DFT results

r2SCAN run on BN (Imm2) finished: ε∞ (r2SCAN) = 3.35; vs experiment: BN (F-43m): electronic permittivity = 4.5
r2SCAN run on Ba2Sr4Ge3N4 (Ccce) finished: formation energy = -0.72 eV atom⁻¹
r2SCAN run on Ti4Ta2C5 (C2/m) finished: electron–phonon coupling constant times mean square phonon energy in r2SCAN = 870 meV², logarithmically averaged phonon energy ħω_log = 40.1 meV
r2SCAN run on YSb3S6 (Pmn21) finished: G-modulus = 15 GPa, Young's modulus E = 36 GPa
vdW-DF-cx run on GeSeS (Pnna) finished: cell volume per atom = 23.5 Å³ per atom
HSE06 run on YAuTe2 (P3m1) finished: computed Eg (direct) = 1.24 eV, ρ = 7.27 g cm⁻³, decomposition energy (negative if stable) = 74 meV per atom
r2SCAN run on WMoSe3S (P3m1) finished: ε∞ (r2SCAN) = 12.43
Boltzmann equation in r²SCAN+U run on CuPtO2 (Pmna), temperature: 300 (remark: without scattering by spins) finished: κl,avg at T = 300 K from r²SCAN+U = 51.3 W/(m·K), minimum over directions of the lattice thermal conductivity κl at 300 K from Boltzmann transport using r2SCAN with a Hubbard U correction = 41.65 W/(m·K), lattice thermal conductivity anisotropy κ_max/κ_min at 300 K (r2SCAN+U, BTE) = 1.36
r²SCAN, with independent particles run on NaLaAl4Si4 (P-3m1) finished: 365 nm k value of the film = 2.72, Re(ñ) of the film at 365 nm = 3.93
r2SCAN run on CaZnSn3O8 (P63mc) finished: formation energy = -1.99 eV atom⁻¹
r2SCAN run on Y5RhAu9 (I4) finished: cell volume per atom = 20.6 Å³ per atom
r2SCAN run on Li3InP2 (P42/nmc), (101) surface plane finished: surface energy σ = 0.45 J m⁻²